Computed values

Crystal; Space group; System; Method; Remark; Result; observed
layered LiNiO2; -; -; PBEsol; -; "a 2.858 angstrom; c 13.99 angstrom; theoretical density 4.916 g/cm3; mean distance to the closest neighbouring atom 1.984 angstrom; min. Ni–1NN distance 1.946 angstrom; maximum first-shell bond length around nickel 1.946 angstrom"; a = 2.875, c = 14.176 Å (layered H1, rhombohedral, powder, hexagonal setting, synchrotron XRD), density = 4.78 g/cm³
TiNbO4; I-4m2; -1.6% uniaxial strain along [110]; r2SCAN; -; "a 3.892 angstrom; c 9.809 angstrom; theoretical density 4.578 g/cm3; mean distance to the closest neighbouring atom 1.993 angstrom; min. Ti–1NN distance 1.995 angstrom; maximum first-shell bond length around titanium 2.034 angstrom"; -
HfN; P63/mmc; -1.2% uniaxial strain along [0001]; PBEsol; -; "a 3.138 angstrom; c 5.335 angstrom; theoretical density 14.05 g/cm3; mean distance to the closest neighbouring atom 2.250 angstrom; min. N–1NN distance 2.250 angstrom; maximum first-shell bond length around nitrogen 2.250 angstrom"; unstrained HfN (Fm-3m): density = 13.8 g/cm³
RuMoN2; R-3m; -; r2SCAN; -; "a 3.183 angstrom; c 13.52 angstrom; theoretical density 9.451 g/cm3; mean distance to the closest neighbouring atom 2.148 angstrom; min. Ru–1NN distance 2.140 angstrom; maximum first-shell bond length around ruthenium 2.140 angstrom"; -
CdZrO3; R3c; -; PBEsol; -; "a 5.541 angstrom; c 14.48 angstrom; theoretical density 6.510 g/cm3; mean distance to the closest neighbouring atom 2.086 angstrom"; -
Pb2BiNbO6; P4/mmm; -; PBEsol; -; "a 4.217 angstrom; c 8.412 angstrom; theoretical density 9.015 g/cm3; mean distance to the closest neighbouring atom 2.221 angstrom"; -
MnPd2; Pnma; +1.5% uniaxial strain along [001]; PBEsol; -; "a 5.402 angstrom; unit-cell parameter b 3.889 angstrom; c 8.160 angstrom; theoretical density 10.37 g/cm3; mean distance to the closest neighbouring atom 2.657 angstrom; min. Pd–1NN distance 2.648 angstrom"; -
CaFe2HfO6; R32; at 6 GPa; PBEsol; -; "a 5.253 angstrom; c 11.85 angstrom; theoretical density 7.501 g/cm3; mean distance to the closest neighbouring atom 1.923 angstrom; min. O–1NN distance 1.860 angstrom; maximum first-shell bond length around oxygen 2.024 angstrom"; -
NbMn7O12; Cm; -; PBE+U; -; "a 11.21 angstrom; unit-cell parameter b 7.108 angstrom; c 7.838 angstrom; β (conventional cell) 133.6 degrees"; -
AgAlSb4O12; P2/m; -; PBEsol; -; "a 4.494 angstrom; unit-cell parameter b 9.121 angstrom; c 5.219 angstrom; theoretical density 6.319 g/cm3; mean distance to the closest neighbouring atom 2.000 angstrom; β (conventional cell) 91.04 degrees"; -
GePb3C3Sn; Pm; +2% biaxial strain in the (100) plane; PBEsol; -; "a 6.756 angstrom; unit-cell parameter b 3.844 angstrom; c 6.980 angstrom; theoretical density 8.280 g/cm3; mean distance to the closest neighbouring atom 2.321 angstrom; min. Pb–1NN distance 2.265 angstrom"; -
ordered Zr0.5Ti0.5O2; C2/m; -0.5% biaxial strain in the (001) plane; PBE; -; "a 10.93 angstrom; unit-cell parameter b 3.898 angstrom; c 7.853 angstrom; theoretical density 4.308 g/cm3; mean distance to the closest neighbouring atom 1.980 angstrom; min. Ti–1NN distance 1.943 angstrom"; unstrained Zr0.5Ti0.5O2 (orthorhombic, Pbcn): density = 5.15 g/cm³ (theoretical density from unit cell)
Tb2Co2NiSi4; Cmce; -; PBE; -; "a 5.347 angstrom; unit-cell parameter b 14.31 angstrom; c 7.041 angstrom"; -
In3AsSb2; Imm2; -; PBEsol; -; "a 4.506 angstrom; unit-cell parameter b 13.50 angstrom; c 6.334 angstrom; theoretical density 5.715 g/cm3; mean distance to the closest neighbouring atom 2.695 angstrom"; -
In6PAs3Sb2; P3m1; -3.6% biaxial strain in the (0001) plane; PBE; -; "a 4.281 angstrom; c 22.26 angstrom; theoretical density 5.585 g/cm3; mean distance to the closest neighbouring atom 2.652 angstrom; min. As–1NN distance 2.642 angstrom; maximum first-shell bond length around arsenic 2.670 angstrom"; -
Sb2Te3; R-3m; -0.5% biaxial strain in the (0001) plane; PBE+D3(BJ); -; "a 4.253 angstrom; c 29.98 angstrom; theoretical density 6.644 g/cm3; mean distance to the closest neighbouring atom 3.030 angstrom; min. Te–1NN distance 3.001 angstrom; maximum first-shell bond length around tellurium 3.146 angstrom"; unstrained Sb2Te3 (R-3m): a = 4.264, c = 30.458 Å (302 K, diffraction), density = 6.488 g/cm³
SbI3Cl8; P-1; -0.5% uniaxial strain along [100]; PBE+D3(BJ); -; "a 7.071 angstrom; unit-cell parameter b 7.131 angstrom; c 7.703 angstrom; theoretical density 3.421 g/cm3; mean distance to the closest neighbouring atom 2.448 angstrom; min. I–1NN distance 2.386 angstrom"; SbI3Cl8 (P-1): a = 7.09 Å (single crystal, single-crystal X-ray diffraction, on the paper's own axes)
HfWO5; I4mm; -; r2SCAN; -; "a 5.288 angstrom; c 9.598 angstrom; theoretical density 5.473 g/cm3; mean distance to the closest neighbouring atom 1.867 angstrom"; -
Zn2GaAl3O8; Cm; -2% uniaxial strain along [001]; PBE; -; "a 17.40 angstrom; unit-cell parameter b 3.156 angstrom; c 5.293 angstrom; theoretical density 4.705 g/cm3; mean distance to the closest neighbouring atom 1.913 angstrom; min. Ga–1NN distance 1.827 angstrom"; -
ScVC2; R-3m; -0.75% biaxial strain in the (0001) plane; PBE; -; "a 3.051 angstrom; c 15.50 angstrom; theoretical density 4.783 g/cm3; mean distance to the closest neighbouring atom 2.146 angstrom; min. V–1NN distance 2.106 angstrom; maximum first-shell bond length around vanadium 2.106 angstrom"; -
Ag5InSnSb; Pmm2; -1.5% biaxial strain in the (001) plane; PBEsol; doubtful; "a 4.767 angstrom; unit-cell parameter b 6.088 angstrom; maximum first-shell bond length around tin 3.207 angstrom"; -
Sr2HfZrO6; Fm-3m; at 5 GPa; PBEsol; -; "a 8.163 angstrom; theoretical density 6.606 g/cm3; mean distance to the closest neighbouring atom 2.209 angstrom; min. Sr–1NN distance 2.886 angstrom; maximum first-shell bond length around strontium 2.886 angstrom; relative change in volume ΔV/V0 -2.740 %"; -
Ba2FeNbO6; Amm2; spins alternating (001) planes; PBE; -; "a 8.316 angstrom; unit-cell parameter b 5.759 angstrom; c 5.768 angstrom; theoretical density 6.245 g/cm3; mean distance to the closest neighbouring atom 2.119 angstrom"; -
Mg2Ti3O8; P63mc; -; PBEsol; -; "a 5.903 angstrom; c 9.355 angstrom; theoretical density 3.767 g/cm3; mean distance to the closest neighbouring atom 1.946 angstrom; min. Mg–1NN distance 1.957 angstrom; maximum first-shell bond length around magnesium 2.107 angstrom"; -